DFT results

r2SCAN meta-GGA run on ordered In0.25Al0.75P (R3m) finished: cell volume per atom = 21.8 Å³/atom
r2SCAN meta-GGA run on Cu3S3TaTe (R3m) finished: cell volume per atom = 22.0 Å³/atom
PBEsol+D3(BJ) run on indium gallium aluminum antimonide (InGa2Al2Sb5) (I-4m2) finished: cell volume per atom = 29.1 Å³/atom
DFT-LDA run on Au-Pd compound AuPd2 (Immm) finished: cell volume per atom = 15.1 Å³/atom
SOGGA run on chalcopyrite silver gallium ditelluride finished: cell volume per atom = 29.4 Å³/atom; vs experimental value: volume = 29.51 Å³/atom (diffraction)
GGA-PBEsol run on palladium silver oxide (PdAgO2) (P6_3/mmc) finished: cell volume per atom = 13.2 Å³/atom
GGA-PBEsol run on vanadium ruthenium silicide (VRu2Si) (P4/mmm) finished: cell volume per atom = 12.6 Å³/atom
r²SCAN+SOC run on Ge2NbSi2Ta (C2/m) finished: cell volume per atom = 15.4 Å³/atom
HSE06 hybrid DFT run on tin carbide (Sn3C) (P6_3mc) finished: cell volume per atom = 24.0 Å³/atom
DFT-LDA run on Na2HgTe (Fm-3m) finished: cell volume per atom = 24.9 Å³/atom
r2SCAN meta-GGA run on dhcp palladium finished: cell volume per atom = 15.0 Å³/atom; vs experimental value: Pd (Fm-3m): volume = 14.71 Å³/atom (diffraction)
r2SCAN meta-GGA run on aluminum tin oxide (Al4SnO8) (C2/m) finished: cell volume per atom = 10.6 Å³/atom
GGA-PBEsol run on strontium aluminum hafnium oxide (SrAl2HfO6) (R3) finished: cell volume per atom = 10.5 Å³/atom
DFT-LDA run on Mg-Ag-Al compound MgAg2Al2 (C2/m) finished: cell volume per atom = 16.6 Å³/atom
vdW-DF2 run on BaAg2SiTe3Se (Cm) finished: cell volume per atom = 34.3 Å³/atom
r2SCAN meta-GGA run on Cs2AuBr (R3m) finished: cell volume per atom = 48.4 Å³/atom